Experiment gives C14H4S12 (P-1) a volume of 15.67 Å³/atom (292 K, diffraction). r2SCAN+D3(BJ) gives C14H4S12 (P-1) a volume of 15.1 Å³/atom.